DFT results

PBE run on Cs2MnCoI6 (#164) finished: mean atomic volume = 40.9 Å³/atom
MEAM (force field) run on MnFeNi6 (P4/mmm), +1.5% biaxial strain in the (001) plane finished: mean atomic volume = 11.4 Å³/atom
PET-OMAD-S (machine-learned potential) run on SnSi5Ge6 (#6), ε_[100] = -1.6%, uniaxial finished: mean atomic volume = 22.1 Å³/atom
Tersoff (force field) run on orthorhombic tridymite (SiO2) (#20) finished: mean atomic volume = 15.7 Å³/atom [observed: volume 15.08 Å³/atom (diffraction)]
PET-MAD-S 1.6 (machine-learned potential) run on YGaSe2H2 (#25) finished: mean atomic volume = 15.5 Å³/atom
PBEsol run on Zr4CP4 (#139), ε_biax = -0.75% in the (001) plane finished: mean atomic volume = 23.4 Å³/atom
PBEsol run on Pb2HfTiO6 (#123) finished: mean atomic volume = 13.0 Å³/atom
PET-OMAD-S (machine-learned potential) run on ScTaB4 (#47), ε_biax = -1% in the (001) plane finished: mean atomic volume = 9.1 Å³/atom
PBE run on CaZnZr2O6 (#123) finished: mean atomic volume = 14.2 Å³/atom
PET-MAD-S 1.6 (machine-learned potential) run on Li4H4SeSO10 (P1) finished: mean atomic volume = 10.7 Å³/atom
PBEsol run on NaNbS2 (#194), ε_biax = -3% in the (10-10) plane finished: mean atomic volume = 16.9 Å³/atom [observed: unstrained NaNbS2 (P63/mmc): volume 17.81 Å³/atom (diffraction)]
PBEsol run on W2NiAl5 (#123) finished: mean atomic volume = 14.3 Å³/atom
PBE run on GeInSbTe4 (#119) finished: mean atomic volume = 31.9 Å³/atom
PBE run on spinel FeCr2S4 (Fd-3m), at 5 GPa finished: mean atomic volume = 16.4 Å³/atom [observed: FeCr2S4 (Fd-3m) at ambient pressure: volume 17.85 Å³/atom (diffraction)]
PBE run on MgBe2P2 (#164), ε_[11-20] = -2.4%, uniaxial finished: mean atomic volume = 14.1 Å³/atom
PBE+D3(BJ) run on TiPtS4 (#10) finished: mean atomic volume = 18.2 Å³/atom
PBE run on Dy5Ni2Bi (I4/mcm) finished: mean atomic volume = 25.0 Å³/atom
PBEsol run on HT-LiCoO2 finished: mean atomic volume = 7.9 Å³/atom [observed: volume 8.04 Å³/atom (298 K, diffraction)]
MACE-MPA-0 (machine-learned potential) run on Rb2TaNbO6 (#123) finished: mean atomic volume = 13.7 Å³/atom
PBEsol run on FeSb2 (#58) finished: mean atomic volume = 20.8 Å³/atom [observed: volume 20.32 Å³/atom (diffraction)]
MACE-MPA-0 (machine-learned potential) run on Ce2Al2GeSi (#44), ε_[001] = +2%, uniaxial finished: mean atomic volume = 22.0 Å³/atom
MACE-MPA-0 (machine-learned potential) run on FeCoNi2 (#25) finished: mean atomic volume = 11.2 Å³/atom
MACE-MPA-0 (machine-learned potential) run on NaLiNb2O6 (#146), ε_[0001] = -2.4%, uniaxial finished: mean atomic volume = 11.8 Å³/atom
PBE run on CuSn4 (#68) finished: mean atomic volume = 24.7 Å³/atom
PBE+U run on EuMnSi2O6 (#15) finished: mean atomic volume = 12.6 Å³/atom
PBE run on LuScSi2O7 (#5), ε_biax = +1.6% in the (010) plane finished: mean atomic volume = 12.5 Å³/atom
PBEsol run on Cd2Sb2O7 (#12) finished: mean atomic volume = 16.1 Å³/atom
PBEsol run on Ti4Nb4Si5Ge3 (Pm), +0.75% uniaxial strain along [100] finished: mean atomic volume = 15.4 Å³/atom
PBE run on B8N7P (#8), ε_[100] = +0.8%, uniaxial finished: mean atomic volume = 6.7 Å³/atom
PBEsol run on Cu2FCl (#123), P = 8 GPa finished: mean atomic volume = 12.3 Å³/atom
PBE run on Bi2Se3O10 (C2/c), -3.6% biaxial strain in the (001) plane finished: mean atomic volume = 15.1 Å³/atom [observed: unstrained Bi2Se3O10 (C2/c): volume 14.59 Å³/atom (173 K, diffraction)]
PET-OMAD-S (machine-learned potential) run on Mg4S2SeTe (#65) finished: mean atomic volume = 20.3 Å³/atom